DFT results

With r2SCAN+rVV10, we obtain for spinel CdAl2S4 a mean atomic volume of 19.3 Å³ per atom. In the lab, CdAl2S4 (I-4) shows a volume of 22.82 Å³/atom (diffraction). With PBE+D3, we obtain for Rb4ClF3 [Pm-3m] a Hill-averaged shear modulus GH of 9.93 GPa, an E_Hill of 25.55 GPa, a frequency of the highest optical mode at Γ in the computed cell of 209.9 cm^-1, an alloy formation enthalpy from the Fm-3m parent compounds RbF and RbCl of 95.22 meV/atom, a polycrystalline Poisson's ratio ν (Hill average) of 0.287 and a longitudinal wave speed cL in a polycrystal of 3.188 km/s. With PBEsol, we obtain for rock-salt TaC a mean atomic volume of 11.0 Å³ per atom. Experimentally, it has a volume of 11.04 Å³/atom (diffraction). With PBEsol, we obtain for RbCuBr3 (rubidium copper bromide) [Pbcn] (remark: not the ground state) an a-axis length of 7.245 angstrom, a b-axis lattice constant of 12.18 angstrom, a lattice parameter c of 6.470 angstrom, a crystal density of 4.524 g/cm³, a mean nearest-neighbor separation of 2.656 angstrom and a minimum interatomic distance of 2.442 angstrom. With PBEsol, we obtain for rock-salt VC [Fm-3m] a mean atomic volume of 8.7 Å³ per atom. Experimentally, it has a volume of 9.14 Å³/atom (diffraction). Calculations on a two-dimensional crystal of ordered W0.25Mo0.75Se0.25Te1.75 [Pm] (2 ML) with PBE+D3(BJ) yield an average DOS within approximately ±0.2 eV of the Fermi level of 0.307 states/eV per atom. Calculations on theophrastite (H2NiO2) with rev-vdW-DF2 yield a mh* (harmonic average over directions) of 1.323 m_e and a largest on-site spin moment of 1.587 Bohr magnetons. In experiments on it, the ordered moment is 2 μB (beta, brucite type, powder, for Ni, neutron diffraction). Calculations on ZnHg3S4 [P-43m] with MACE-MPA-0 (machine-learned potential) yield an alloy formation enthalpy from the F-43m parent compounds ZnS and HgS of 13.21 meV/atom. With rev-vdW-DF2, we obtain for a Zr-for-Sc substitution in ScGe2SbTe5 [P3m1] (sublattice concentration 1/4) (remark: doubtful) a cell spin magnetic moment of 0.334 Bohr magnetons and a largest on-site spin moment of 0.104 Bohr magnetons. Calculations on an In-for-Al substitution (site 2 of 3) in Hf8Al3Ge (hafnium aluminum germanide) [P422] (sublattice concentration 1/6) with PBEsol yield an average DOS within approximately ±0.4 eV of the Fermi level of 0.822 states/eV per atom. Calculations on the (001) facet of C38-type MnAlGe (17.5 Å thin film) with PBEsol yield a mean nearest-neighbor separation of 2.539 angstrom, a separation of the film's two opposite outermost atomic planes of 15.33 angstrom and a minimum interatomic distance of 2.507 angstrom. With LDA, we obtain for the (11-20) facet of In2S3 (indium sulfide) [R-3] (9.7 Å thin film) a surface energy σ of 0.49 J m-2. With optB88-vdW, we obtain for a two-dimensional crystal of TiS3 (titanium sulfide) [P21/m] (1-layer slab) a conduction band minimum below the vacuum level of 5.31 eV. With PBEsol, we obtain for Cs3Bi2Br9 perovskite a formation energy from the elements of -1.39 eV/atom. With r2SCAN, we obtain for RuCoIrNiSi8 [Pmm2] (remark: doubtful: the cell and its end members may not have kept one structure) an alloy formation enthalpy from the Pmmm parent compounds RuCo2NiSi8 and RuIr2NiSi8 of 1.437 meV/atom. Calculations on Zr substituting for Nb (site 4 of 4) in Ta2Nb4AsP5 [Imm2] (12.5% Zr) with PBEsol (remark: doubtful) yield a cell spin magnetic moment of 0.132 Bohr magnetons and a largest on-site spin moment of 0.017 Bohr magnetons.